Computed values

TiRuRhZn (F-43m), (110) surface, 4.3 Å film | GGA-PBEsol | work function: 4.61 eV
tetragonal scheelite BiVO4 (I41/a), Ni substituting for Bi, 1 in 4 | GGA-PBEsol | substitution energy: 4.25 eV
Ge6HfTiW (No. 3), Ti(W)^{0} center, supercell size: 36 atoms | HSE | density of states within about 0.4 eV of the Fermi level: 0.250 states/eV per atom
AlB2As2Sb (P3m1) | GGA-PBEsol | volume: 18.1 Å³ per atom
S2Sc5Se3SiY (No. 8) | r²SCAN | mean distance from Y to its 6 nearest neighbours: 2.795 Å | mean distance from Sc to its 6 nearest neighbours: 2.718 Å
LaP2Pt2Sr (No. 194), La(Pt)^{0} center, supercell size: 48 atoms | r²SCAN | mean outward shift of the defect site's first shell of neighbours: 0.124 Å | largest shift of a host atom: 0.387 Å
CuPt2Zn (No. 123), Pd(Cu) center, 1 of 8 replaced | r2SCAN+D3(BJ)-ATM+SOC | density of states within about 0.4 eV of the Fermi level: 0.543 states/eV per atom
GeNiZr (No. 62), (1 0 0) surface, thickness t = 9.8 Å | r²SCAN | work function: 4.50 eV
tetragonal YNbO4 (I41/a), (101) surface, 9.3 Å film | HSE12s (remark: doubtful: the cells may differ in a second way, such as a distortion that only some of them made, so their differences needn't come from the stated change) | calculated band gap: 5.38 eV; vs lab value: bulk YNbO4 (monoclinic fergusonite, C2/c): band gap = 4.55 eV (powder, UV-vis diffuse reflectance)
Pd2Ta (No. 71), Sb(Ta) center, 1 of 9 replaced | r2SCAN+SOC | density of states within about 0.4 eV of the Fermi level: 0.555 states/eV per atom
Mo4Se2STe5 (Cm) | rev-vdW-DF2 (remark: doubtful) | electron effective mass: 0.65 electron masses
β′-Mg9Si5, Ni(Si) center (site 2 of 3), 1 of 10 replaced | BEEF-vdW | substitution energy: 0.36 eV